Computed values

| Compound | Space group | Case | Method | Calculated VBM–CBM gap [eV] | experiment |
|---|---|---|---|---|---|
| SrCo2Ge2 | I4/mmm | (101) surface, 11.2 Å film | PBE | 0.00 | - |
| w-BN(112̄0) slab | - | 5.1 Å slab | HSE06@PBE | 5.44 | bulk BN (phase not stated): band gap = 6.4 eV (300 K, indirect) |
| rhombohedral CdPbTe₂ | R3m | freestanding sheet, 2-layer stack | HSE06@PBE | 1.18 | - |
| tetragonal O₂Zr(100) slab | P4₂/nmc | 7.2 Å slab | PW91 | 3.39 | bulk O2Zr (tetragonal, P42/nmc): band gap = 5.8 eV |
| hexagonal MoSSe | P6₃mc | freestanding sheet, 1-layer-thick film | r2SCAN | 1.76 | MoSSe (Janus 1H monolayer, P3m1): optical gap = 1.75 eV (monolayer, 77 K, photoluminescence) |
| AgGaTe2 | I-42d | - | HSE06@PBE | 1.23 | band gap = 1.32 eV |
| tetragonal CGeSi₂ | I4̄2d | - | LAK | 1.06 | - |
| tetragonal AlN₂Sc(110) slab | P4/mmm | 8.6 Å slab | PBEsol | 1.28 | - |
| thortveitite-type O₇V₂Zn₂(110) slab | - | 10.1 Å slab | HSE06 | 3.84 | - |
| orthorhombic Li₂NbO₆Ta | Amm2 | - | HSE06 | 4.89 | - |
| orthorhombic Cu₂S₂Se₂Te | Fmm2 | - | PBE+D3(BJ) | 0.00 | - |
| cubic C₃GeZr₄ | P4̄3m | - | PBE | 0.00 | - |
| CsCl-type BrCs | - | - | TPSS | 4.62 | band gap = 7.3 eV |
| orthorhombic AlGaInN₅Sc₂ | Imm2 | - | PBEsol | 1.38 | - |
| trigonal AlB₂GaN₄(112̄0) slab | P3m1 | 4.3 Å slab | PBE | 1.52 | - |
| Al5Sb3PAs | P1 | - | PBE | 1.23 | - |